DFT results

formula & space group & case & functional & remark & mean atomic volume [A^3/atom] & experiment \\
\hline
WTiO$_{4}$ & P$\bar{4}$2$_{1}$m & - & CHGNet 0.3.0 (machine-learned potential) & doubtful: it relaxed to a cell whose proportions differ from the given one's by over 8% & 11.5 & - \\
Cd$_{4}$SSe$_{2}$Te & P3m1 & (0001) plane strained biaxially by -1.5% & Stillinger-Weber (force field) & - & 27.8 & - \\
sodium yttrium sulfide (NaYS$_{2}$) & R$\bar{3}$m & - & GGA-PBE & - & 22.9 & volume = 22.49 Å³/atom (302 K, diffraction) \\
Al$_{2}$CS & P3m1 & (11$\bar{2}$0) plane strained biaxially by -0.8% & PBEsol+D3 & - & 15.1 & - \\
HfSi$_{2}$N$_{4}$ & Cc & - & PET-OMAD-S (machine-learned potential) & - & 10.6 & - \\
SrC$_{2}$N$_{2}$Se$_{2}$ & C2/c & -2.4% uniaxial deformation along [001] & PET-MAD-S 1.6 (machine-learned potential) & - & 20.5 & - \\
ZrSi$_{2}$N$_{4}$ & I$\bar{4}$2d & - & SevenNet-0 (machine-learned potential) & - & 10.8 & - \\
PtTe & R$\bar{3}$m & (10$\bar{1}$0) plane strained biaxially by -1.2% & rev-vdW-DF2 & - & 22.9 & unstrained PtTe (R-3m): volume = 22.65 Å³/atom (diffraction) \\
Ge$_{2}$Si & I4/mmm & - & DFT-LDA & - & 17.2 & - \\
ZrO2 & P42/nmc & -2% biaxial strain in the (110) plane & GGA-PBEsol & - & 10.7 & unstrained ZrO2 (P42/nmc): volume = 11.13 Å³/atom (diffraction) \\
HfZr2N3 & Immm & - & r²SCAN & - & 11.9 & - \\
InGaNAs & R3m & +1% uniaxial deformation along [0001] & SevenNet-l3i5 (machine-learned potential) & - & 19.7 & - \\
Zr$_{5}$Al$_{2}$C$_{3}$ & R$\bar{3}$m & - & GGA-PBEsol & - & 16.2 & - \\
Ruddlesden-Popper Sr$_{2}$HfO$_{4}$ & - & -2% uniaxial deformation along [100] & GGA-PBE & - & 15.3 & - \\
CaZrPd$_{4}$Bi$_{2}$ & R$\bar{3}$m & at 2 gigapascals & PET-OMat-S (machine-learned potential) & - & 20.3 & - \\
Y$_{3}$NTe$_{3}$ & P$\bar{6}$2m & - & PET-OMat-S (machine-learned potential) & - & 28.4 & - \\
chromium monoboride (CrB) & Cmcm & -2% uniaxial deformation along [010] & GGA-PBEsol & - & 8.0 & unstrained CrB (Cmcm): volume = 8.50 Å³/atom (diffraction) \\
SbAgF$_{4}$ & R$\bar{3}$m & - & optB88-vdW & - & 15.6 & - \\
wurtzite AlP & P63mc & - & GGA-PBEsol & - & 20.5 & - \\
Ba$_{2}$InVO$_{6}$ & P4/mmm & - & GGA-PBEsol & - & 13.4 & - \\
Na$_{2}$BiSbO$_{6}$ & R3 & - & GGA-PBEsol & - & 12.4 & - \\
RuFeO3 & R3m & - & SevenNet-0 (machine-learned potential) & - & 12.7 & - \\
HfZr2Nb2N5 & I4mm & at 20 GPa & GGA-PBEsol & - & 10.5 & - \\
TiTaMo2 & Pmmm & - & GGA-PBE & - & 16.5 & - \\
ordered NiSi$_{0.75}$Ge$_{0.25}$ & Pm & - & GGA-PBE & - & 12.6 & - \\
Pd & Fm-3m & - & GGA-PBEsol & - & 14.6 & volume = 14.75 Å³/atom (diffraction) \\
Mg$_{6}$ZnO$_{7}$ & R$\bar{3}$m & - & PET-MAD-S 1.6 (machine-learned potential) & - & 9.4 & - \\
elemental iron (Fe) & Fm$\bar{3}$m & - & MEAM (force field) & - & 11.3 & volume = 11.58 Å³/atom (diffraction) \\
CuMnSb & I$\bar{4}$m2 & (100) plane strained biaxially by +1% & MACE-MPA-0 (machine-learned potential) & - & 19.2 & - \\
ordered Si$_{0.625}$Ge$_{0.375}$ & P$\bar{4}$3m & at 2 gigapascals & GFN1-xTB (tight binding) & - & 22.3 & - \\
NbNO & I4$_{1}$md & (001) plane strained biaxially by +3% & GGA-PBEsol & - & 13.2 & unstrained NbNO (P21/c): volume = 10.65 Å³/atom (diffraction) \\
SnBiSbS4 & I-4m2 & - & optB88-vdW & - & 26.7 & - \\